Calculated properties

GaB3As3P (P3m1) by PBEsol => cell volume per atom 14.9 A^3/atom
ordered Hg0.75Zn0.25S0.25Te0.75 (Amm2) by LDA => cell volume per atom 29.8 A^3/atom
SrRuIrGa2 (I-4m2) by HSE06 => cell volume per atom 19.6 A^3/atom
A15 V3Ir (Pm-3n), -1.5% uniaxial strain along [001] by BEEF-vdW => cell volume per atom 13.6 A^3/atom; vs experiment: unstrained V3Ir (Pm-3n): volume = 13.70 Å³/atom (diffraction)
AgYTe2 (R3m) by MS0 => cell volume per atom 36.9 A^3/atom
zirconium aluminum silicide (ZrAl2Si) (I4/mmm) by r2SCAN => cell volume per atom 16.6 A^3/atom
ordered PtS0.5Se1.5 (Cm), under an applied pressure of 4 GPa by rVV10 => cell volume per atom 19.7 A^3/atom
cubic LaFeO3 (Pm-3m) by TM (remark: doubtful) => cell volume per atom 11.3 A^3/atom; vs experiment: LaFeO3 (Pnma): volume = 12.14 Å³/atom (275 K, diffraction)
LaSeS (Cm) by PET-OMat-S (machine-learned potential) => cell volume per atom 28.3 A^3/atom
intermetallic Nb2WAu2 (I4/mmm) by PBEsol => cell volume per atom 16.8 A^3/atom
Sr6S5Se (C2/m), +2.25% biaxial strain in the (001) plane by HSE06 => cell volume per atom 28.8 A^3/atom
intermetallic ZrZn7 (Fm-3m) by PET-MAD-S 1.6 (machine-learned potential) => cell volume per atom 16.1 A^3/atom
ordered Zr0.5Ti0.5S3 (Pm) by r2SCAN+D3(BJ) => cell volume per atom 19.7 A^3/atom
ScZrSi2As2 (P4mm) by HSE12s => cell volume per atom 18.0 A^3/atom
HfPdGe (P63mc) by PBEsol => cell volume per atom 17.0 A^3/atom
KNa2LaI6 (R3), +0.5% biaxial strain in the (0001) plane by PBEsol => cell volume per atom 42.2 A^3/atom